Calculated properties

With r2SCAN, we obtain for a neutral Ti-on-Zr antisite (4-fold site) in N2TiZr2 (C2/m) (30-atom supercell) a density of electronic states g(E) within roughly 0.4 eV on either side of the Fermi level of 0.427 states/eV per atom.
With PET-MAD-S 1.6+D3(BJ) (machine-learned potential), we obtain for Sc2CF2 (P-3m1) (remark: without LO-TO splitting) a highest optical phonon frequency at Γ of 679 cm⁻¹.
Calculations on a FeSiY(100) slab (P4/nmm) (12.0 Å slab) with PET-OMat-S (machine-learned potential) yield a surface energy γ of 1.6 J/m2.
Calculations on a neutral Zn vacancy in NSr3Zn (Pm-3m) (pure-element reservoirs, 35-atom supercell) with HSE06 (remark: doubtful: it includes the strain energy of another functional's geometry) yield an E_f of 0.4 eV.
Calculations on an O-for-N substitution (next to 6 Ti) in AlN3Ti2V2 (P63/mmc) (16.7% O doping) with r2SCAN yield a lattice parameter along the a axis of 2.946 Å, a c lattice constant of 22.82 Å, a mean dopant–neighbour distance over the 6 closest atoms of 2.199 Å and an atomic volume change ΔΩ/Ω_0 of 0.678 %.
Calculations on a Pb-for-Al substitution in Al2C (P63/mmc) (1/36 substitution) with HSEsol+SOC yield a density of electronic states g(E) within roughly 0.4 eV on either side of the Fermi level of 0.106 states/eV per atom.
With HSE12+SOC, we obtain for a GeS2Sc3(11-20) slab (P-3m1) (5.6 Å slab) a work function Φ of 3.7 eV.
With PET-OMat-S (machine-learned potential), we obtain for ordered Sn0.25Ge0.5Si0.25S2 (P2) a cell volume per atom of 26 Å³ per atom.
As measured, NbSi2 (P6222) has a work function of 4.18 eV (298 K). Calculations on the (11-20) surface of C40 NbSi2 (P6422) (4.0 Å film) with PBEsol yield a work function Φ of 4.4 eV.
With r2SCAN, we obtain for a Co2Ge4Hf3(010) slab (C2/m) (7.9 Å slab) (remark: doubtful) a surface energy γ of 1.6 J/m2.
Calculations on Co2GaNb2Sb (I-42d) with PBEsol (remark: doubtful) yield a conduction-band effective mass of 0.26 m_0.
Calculations on an Au-for-Mg substitution (5-fold site) in BMg3N3 (P4/mmm) (1/24 substitution) with EV93 yield a theoretical maximum gap around the Fermi energy of 0.986 eV and a theoretical energy gap between occupied and unoccupied states of 0.000 eV.
With HISS+SOC, we obtain for the (100) surface of RbKBi2O4 (C2) (16.3 Å film) a valence band maximum below the vacuum level of 6.1 eV.
With PBEsol, we obtain for Br3F4IRb4 (Amm2) a cell volume per atom of 27 Å³ per atom.
With MACE-MPA-0 (machine-learned potential), we obtain for Ag substituting for Zn in Sc4Ru2ZnGa (R-3m) (1 in 4) a ΔE_sub of 0.2 eV.
With PET-MAD-S 1.6 (machine-learned potential), we obtain for the (100) surface of MgCu5 (C2/m) (11.6 Å film) a surface energy γ of 1.8 J/m2.
Calculations on ordered Sn0.25Ge0.75 (Imm2) with r²SCAN+D3(BJ) yield a theoretical band-gap energy of 0.0 eV.
Calculations on V4Cr3Mo2 (Cm) with SevenNet-l3i5 (machine-learned potential) yield an isotropic aggregate V_S of 2.459 km/s and a Θ_D (elastic) of 350.6 K.
When ScPdSi (orthorhombic TiNiSi type, Pnma) is measured, the Debye temperature is 354 K (calorimetric, heat capacity). Calculations on ScPdSi (P-6m2) with PBEsol yield a c33 of 148.6 GPa, a c44 of 59.65 GPa, a ν_H of 0.296, a longitudinal wave velocity of the polycrystalline aggregate of 5.953 km/s, an isotropic aggregate V_S of 3.202 km/s and a Θ_D (elastic) of 420.9 K.
Calculations on the (10-10) surface of YCuPb (P63mc) (3.9 Å film) with HSE03 (remark: doubtful: it includes the strain energy of another functional's geometry) yield a surface energy γ of 1.2 J/m2.
Calculations on a Sb-for-Te substitution in a sheet of ordered Hf0.5Zr0.5STe (12.5% Sb doping) with PBEsol yield a work function Φ of 5.2 eV.
With r²SCAN+D3(BJ), we obtain for GeLi4O4 (Cmcm) (remark: doubtful: it includes the strain energy of another functional's geometry) a ΔE_f of -2.2 eV/atom.
Calculations on Fe3Si (Fm-3m) with PBEsol yield a B_0 of 227 GPa.
With r2SCAN, we obtain for an Al-for-Si substitution in ordered LaRuGe0.5Si0.5 (P4mm) (1/4 substitution) a density of electronic states g(E) within roughly 0.4 eV on either side of the Fermi level of 0.677 states/eV per atom.
With HSE12s, we obtain for an atomically thin sheet of I7Nb3Te (P3m1) (1L nanosheet) a theoretical minimum vertical band gap of 1.341 eV.
With r2SCAN, we obtain for a neutral Ga-on-Sc antisite in GaRuSc (P-62m) (pure-element reservoirs, 27-atom supercell) an E_f of 1.8 eV.
Calculations on CN2Zr8 (C2/m) with PBEsol yield a softest optical mode frequency at q = 0 (negative if unstable) of 44.96 cm⁻¹.
Calculations on As4S3Sc8 (C2/m) with AM05 yield a density of electronic states g(E) within roughly 0.4 eV on either side of the Fermi level of 0.423 states/eV per atom.
In experiments on undoped CdO3Sn (Pnma), the optical gap is 3.0 eV (at an unstated temperature). With mBEEF, we obtain for a Bi-for-Sn substitution in CdO3Sn (Pnma) (1/8 substitution) a theoretical maximum gap around the Fermi energy of 1.194 eV and a theoretical energy gap between occupied and unoccupied states of 0.000 eV.
Calculations on ordered Cd0.8Zn0.2S0.8Se0.2 (Imm2) with r2SCAN yield a cell volume per atom of 25 Å³ per atom.
With PET-MAD-S 1.6 (machine-learned potential), we obtain for Au2BaCa2 (Cmc21) a B_0 of 35 GPa.
With r2SCAN, we obtain for a S-for-P substitution (9-fold site) in Ca2Ni12P7 (P-6) (1/14 substitution) (remark: doubtful: the average over energy may be far from the value at the Fermi level itself, and can even change the other way) a density of electronic states g(E) within roughly 0.4 eV on either side of the Fermi level of 0.532 states/eV per atom.